Computed values

formula  symmetry  system  theory  remark  magnetic moment per atom [Bohr magnetons per atom]  measured
MnFe2Co4Ni5  Pmmm  +3.6% uniaxial strain along [001]  DFT-LDA  -  1.28  -
Cu6FeO4  P42/nmc, no. 137  -  r2SCAN meta-GGA  -  0.37  -
VPt3S8  P2/m, no. 10  -  DFT-LDA  -  0.10  -
vanadium diselenide  P-3m1, no. 164  -  PBE+D2  not the ground state; doubtful  0.16  -
hexagonal tricobalt nitride  -  -  r2SCAN+rVV10  -  0.95  -
BaFe2V2O8  P1, no. 1  -  r2SCAN meta-GGA  -  0.61  -
wolframite nickel tungstate  -  -3% biaxial strain in the (100) plane  DFT (PBEsol)  -  0.33  -
V2PAsS6  Cm, no. 8  -  r2SCAN meta-GGA  -  0.40  -
FeCoPdNi  Pmmm  +3% biaxial strain in the (100) plane, other dimensions held  DFT (PBE)  -  1.41  unstrained Fe0.25Co0.25Ni0.25Pd0.25 (alloy, Fm-3m): saturation moment per atom = 1.458 μB (50 K, isothermal magnetization curve)
Mn2FePd9  P4/mmm, no. 123  on the lattice of Mn2FeNi9  r2SCAN+rVV10  -  1.10  -
Mn2CoNi  Pmmm  -  DFT (PBE)  -  0.01  -
RhNi  R-3m, no. 166  on the lattice of CoNi  r2SCAN meta-GGA  -  0.61  -
NaCoS2O8  Pnnm  -  r2SCAN meta-GGA  -  0.00  -
alpha-iron(III) oxide  R-3c, no. 167  +1.5% biaxial strain in the (0001) plane  rSCAN  -  0.00  unstrained Fe2O3 (α (hematite), R-3c): saturation moment per atom = 0.002 μB (in a saturating field, along perpendicular to [111], weak ferromagnetic moment of canted antiferromagnet)
KRb3Ni2O4  Amm2, no. 38  +2.4% biaxial strain in the (001) plane  LDA+U  -  0.40  -
Y3Mn8C6  Fmmm, no. 69  -  DFT (PBE)  -  0.00  -